Crystal, Space group, Case, Functional, Remark, Result, experiment
Mn3Co4Ni, Amm2, -, DFT (PBEsol), -, ρ 9.508 g cm⁻³; average nearest-neighbor distance 2.389 Å; unit-cell parameter a 3.873 Å; b 4.884 Å; cell length c 8.482 Å; ⟨d⟩ from the Mn site to its 12 NNs 2.422 Å, -
arsenic, -, 2D sheet, DFT-LDA, doubtful, work function Φ 4.11 eV, -
YInGeMoS8, #119, -, DFT (PBEsol), doubtful, density of states within about 0.4 eV of the Fermi energy 0.265 states/eV per atom, -
L12 PtNi3, #221, -, MS2, -, calculated band gap 0.00 eV, -
ordered YSc0.5In1.5N3, #5, +1.6% uniaxial strain along [001], r2SCAN meta-GGA, -, first-shell N bond distance (max.) 2.493 Å; ⟨ε_⊥⟩ -0.350 %, -
ordered K0.5Li0.5Ta0.5Nb0.5O3, #146, -, HSE06@PBE, -, calculated direct band gap 4.690 eV, -
rutile niobium(IV) oxide, -, at 3 GPa, optB88-vdW, -, density of states within about 0.2 eV of the Fermi energy 0.474 states/eV per atom, -
K2Na4Ni2O5, #136, -, PBE+U, -, E_f -1.34 eV/atom, -
vanadium tribromide, #148, -, DFT-LDA, -, net spin moment 0.50 Bohr magnetons per atom, -
Ta2MoOs, Fm-3m, +3% biaxial strain in the (001) plane, DFT (PBE), without LO-TO splitting, ω_max(Γ) 225 cm⁻¹, -
Zr2HF, #115, at 6 GPa, DFT (PBE), doubtful, cell length c 5.446 Å, -
PbSrHfTiO6, #25, -, SevenNet-l3i5 (machine-learned potential), doubtful: the cell is unstable against strain in DFT, bulk modulus K 121 GPa, -
VW3, #65, +1% biaxial strain in the (001) plane, DFT (PBE), -, atomic volume 15.7 Å³ per atom, -
ordered Sn0.5Si0.5O2, #3, -, DFT (PBEsol), -, E_f -2.10 eV/atom, -
tetragonal lead titanium oxide, -, +1.6% uniaxial strain along [110], optB88-vdW, -, directional harmonic mean hole mass ⟨1/m_h*⟩⁻¹ 0.477 m0, -
Si3C5, -, 2D sheet, DFT (PBEsol), doubtful, electron affinity χ 4.31 eV, -
hexagonal lithium iodide, -, -, DFT (PBEsol), without LO-TO splitting, ω_max(Γ) 307 cm⁻¹, "LiI (Fm-3m): highest zone-centre phonon 144 cm⁻¹ (film, far-infrared transmission)"
CrFeBr6, -, "2D sheet, +0.8% biaxial strain in its plane", DFT (PBEsol), not the ground state, maximum site-projected spin moment 3.760 Bohr magnetons; strain energy 0.528 meV atom⁻¹; avg. in-plane σ_2D (tension > 0) 0.267 N/m, -
dipotassium hexachlorotungstate, #225, +1% biaxial strain in the (001) plane, DFT (PBE), -, atomic volume 28.0 Å³ per atom, -
CaCu5-type SrCu5, #191, -, DFT (PBEsol), -, ρ 7.291 g cm⁻³; average nearest-neighbor distance 2.573 Å; unit-cell parameter a 5.169 Å; cell length c 3.990 Å; average distance from the Cu site to its first coordination shell 2.522 Å, "a = 5.261, c = 4.058 Å (diffraction)"
Li7TaO6, R3, +0.75% uniaxial strain along [1-100], DFT (PBE), doubtful, CBM effective mass 2.48 m0, -
Na2BaNCl, #123, -, r2SCAN meta-GGA, -, E_f -0.87 eV/atom, -
ordered Sn0.125Si0.375Ge0.5, #115, +1.6% uniaxial strain along [001], GFN1-xTB (tight binding), doubtful: the gap is so narrow that the bands may be inverted, CBM effective mass 0.25 m0, -
ZrNbNi2, #6, -, PBEsol+SOC, -, density of states within about 0.2 eV of the Fermi energy 1.090 states/eV per atom; Fermi-surface average of v_F 1.879 10⁵ m/s, -
ordered W0.25Mo0.75SSe, #6, -3% biaxial strain in the (001) plane, PET-OMAD-S+D3(BJ) (machine-learned potential), -, strain energy 27.68 meV atom⁻¹; avg. in-plane stress (+ = tension) -8.783 GPa, -
NbWTe4, P-6m2, -, r2SCAN meta-GGA, doubtful: it includes the strain energy of another functional's geometry, E_f -0.28 eV/atom, -
IrCo5, Amm2, -1% biaxial strain in the (100) plane, DFT (PBE), -, density of states within about 0.2 eV of the Fermi energy 1.093 states/eV per atom; degree of spin polarisation around E_F -28.96 %; maximum site-projected spin moment 1.762 Bohr magnetons; strain energy 3.718 meV atom⁻¹; avg. in-plane stress (+ = tension) -5.055 GPa, -
cubic CaVO3, Pm-3m, -, DFT (PBE), -, density of states within about 0.2 eV of the Fermi energy 0.323 states/eV per atom; degree of spin polarisation around E_F 13.88 %, -
Fe2SbTe, #187, -1.6% uniaxial strain along [0001], r2SCAN meta-GGA, -, density of states within about 0.2 eV of the Fermi energy 0.833 states/eV per atom; Fermi-surface average of v_F 2.929 10⁵ m/s; degree of spin polarisation around E_F -34.02 %; maximum site-projected spin moment 1.868 Bohr magnetons, -
MnNiP, #189, +2.4% biaxial strain in the (10-10) plane, DFT-LDA, -, net spin moment 0.73 Bohr magnetons per atom, -
Pt2GeSi, Pmc21, "-4.5% uniaxial strain along [010], other dimensions held", DFT (PBE), -, average nearest-neighbor distance 2.437 Å; shortest Ge–neighbor distance in the first coordination shell 2.490 Å; first-shell Ge bond distance (max.) 2.969 Å, -
PbGeCO, #156, -, DFT (PBE), -, calculated band gap 0.00 eV, -